formula  symmetry  system  theory  remark  result  expt.
ordered Hf₀.₅Zr₀.₅O₂(010) surface  P2₁/m  slab thickness = 7.1 Å  PBEsol  -  electron affinity (EA) 2.36 eV  -
Sc2In  P63/mmc  (10-10) surface, 17.3 Å film  PET-MAD-S 1.6 (machine-learned potential)  -  γ_surf 1.39 J/m^2  -
Cd₃SSeTe(010) surface  Cm  slab thickness = 8.7 Å  PBE+D3  -  computed smallest direct gap 1.528 eV  -
Sb₂SeSI₂  Pmc2₁  -  LDA  doubtful: it includes the strain energy of another functional's geometry  alloy formation enthalpy from the Pnma parent compounds SbSeI and SbSI 4.852 meV per atom  -
ZB indium arsenide  -  neutral vacant As site (Va_As), As-rich limit, 32-atom supercell  PBEsol  -  formation enthalpy 2.59 eV  -
HfWTi₂O₈  Cmm2  neutral antisite Hf on the Ti sublattice (Hf_Ti) (site 1 of 2), 24-atom simulation cell, with respect to the elemental phases  optB88-vdW  doubtful: it includes the strain energy of another functional's geometry  formation enthalpy -0.36 eV  -
In₃Al₃SbP₂As₃  P31m  Sn on the Al site (Sn_Al), 1 out of 9  PBEsol  -  a-axis lattice constant 7.262 Å; c-axis lattice parameter 6.832 Å; mean distance between the dopant and its 4 nearest neighbours 2.696 Å; relative change in volume per atom 1.870 %  -
CoPd₂Ni₃(010) surface  Amm2  slab thickness = 5.6 Å  PBE  -  net spin moment 0.80 μ_B/atom  -
ordered Mg₀.₅Cd₀.₅Cl₂  -  neutral vacant Mg site (Va_Mg) in a sheet, 24-site supercell  HSE03  -  computed widest DOS gap near the Fermi level E_F 5.258 eV; computed E_gap (HOMO-LUMO) 0.290 eV; total spin moment m_s of the cell 2 Bohr magnetons; highest spin moment of any atom 0.247 Bohr magnetons  -
Ir₂Al₉(001) surface  P2₁/c  slab thickness = 8.7 Å  r2SCAN  doubtful: it includes the strain energy of another functional's geometry  γ_surf 1.68 J/m^2  -
MgHgZnTe₃  P3m1  -  PBEsol  -  a-axis lattice constant 4.486 Å; c-axis lattice parameter 10.97 Å; D_calc 5.844 g cm⁻³; avg. NN distance r_NN 2.709 Å; shortest nearest-neighbor distance 2.626 Å  -
RhIrO₄  Cmmm  neutral interstitial O (Oᵢ), 24-site supercell  r2SCAN  -  N(E) within ~0.4 eV of E_F 0.447 states/eV per atom  -
Al₃As₂PO₁₂  C2  -  MACE-MPA-0+D3(BJ) (machine-learned potential)  -  transverse acoustic velocity v_T in polycrystalline form 3.049 km/s; θ_D from the mean sound velocity 418.0 K  -
Pd4Se  P-421c  (001) surface, 11.3 Å film  PBE  doubtful: it includes the strain energy of another functional's geometry  γ_surf 1.00 J/m^2  -
ordered CdS₀.₂Se₀.₈(112̄0) surface  R3m  slab thickness = 8.7 Å  PBE  -  electron affinity (EA) 4.38 eV  -
LaAlH₆  R3̄m  neutral vacant La site (Va_La), 64-atom simulation cell, with respect to the elemental phases  PBE  doubtful: it includes the strain energy of another functional's geometry  formation enthalpy 9.94 eV  -
VNbO₄(100) surface  Imm2  slab thickness = 4.0 Å  PBEsol  doubtful: it includes the strain energy of another functional's geometry  γ_surf 0.49 J/m^2  -
ordered In₁.₅Ga₀.₅O₃  R3  Ce on the In site (Ce_In) (site 3 of 3), dopant: Ce, 8.33%  PBE  -  a-axis lattice constant 5.491 Å; c-axis lattice parameter 14.58 Å; mean distance between the dopant and its 6 nearest neighbours 2.315 Å; relative change in volume per atom 2.252 %  -
LiSbSe₂  P2₁/m  Ge on the Sb site (Ge_Sb), dopant: Ge, 25%  PBE  doubtful: the moment doesn't fit the electron count, so bands are partly filled on this k-mesh  total spin moment m_s of the cell 0.641 Bohr magnetons; highest spin moment of any atom 0.052 Bohr magnetons  -
InAl₂As₃(112̄0) surface  P3m1  slab thickness = 6.2 Å  r2SCAN  -  electron affinity (EA) 4.75 eV  -
ordered Sn₀.₅Ge₀.₅S₂  I4₁/a  2D sheet, 1L nanosheet  rev-vdW-DF2  -  computed electronic band gap 1.12 eV  -
B20 manganese monosilicide  P2₁3  -  PW91  doubtful: it includes the strain energy of another functional's geometry  formation energy from the elements -0.42 eV per atom  formation enthalpy -58.8 kJ/mol, or -0.305 eV/atom (298 K)
AlIn5Se6  -  sheet  PBE+D3  doubtful: it includes the strain energy of another functional's geometry  formation energy from the elements -0.51 eV per atom  -
PbSn₃O₈(100) surface  Cmmm  slab thickness = 3.4 Å  PBE+D3  doubtful  WF 5.83 eV  -
ordered ZnS₀.₅Se₀.₅(010) surface  Pmc2₁  slab thickness = 20.5 Å  PBE  -  γ_surf 0.30 J/m^2  -
ordered Si₀.₅Ge₀.₅  Iba2  -  PBEsol  doubtful  N(E) within ~0.4 eV of E_F 0.159 states/eV per atom  -
Sn2Pb6Se5TeS2  Pm  -  HSE06  doubtful: it includes the strain energy of another functional's geometry  alloy formation enthalpy from the Pm parent compounds Sn₂Pb₆Se₅Te₃ and Sn₂Pb₆Se₅S₃ 6.917 meV per atom  -
Ga₅AlAs₆  P3m1  In on the Ga site (In_Ga) (site 3 of 5), 1 out of 15  PET-OMat-S (machine-learned potential)  -  substitution energy E_sub 0.31 eV  -
SC16 gallium arsenide(110) surface  -  slab thickness = 9.7 Å  WC  -  electron affinity (EA) 4.19 eV  GaAs (F-43m): electron affinity 4.07 eV (single crystal, (110) face, photoelectric threshold minus gap)
B5P3As2  Imm2  Ge substituting for P (site 2 of 2), 1 in 9  PET-MAD-S 1.6 (machine-learned potential)  -  substitution energy E_sub 2.13 eV  -
ordered In₀.₅Al₀.₅P  P3m1  neutral vacant In site (Va_In), 36-site supercell  r2SCAN  doubtful: the moment doesn't fit the electron count, so bands are partly filled on this k-mesh  computed widest DOS gap near the Fermi level E_F 1.607 eV; computed E_gap (HOMO-LUMO) 0.000 eV  In0.5Al0.5P (zincblende random alloy, F-43m): smallest direct gap 2.6 eV (film, low-temperature optical absorption)
α-quartz silica  -  F on the O site (F_O), 1 out of 18  rSCAN  doubtful: it includes the strain energy of another functional's geometry  substitution energy E_sub 3.38 eV  -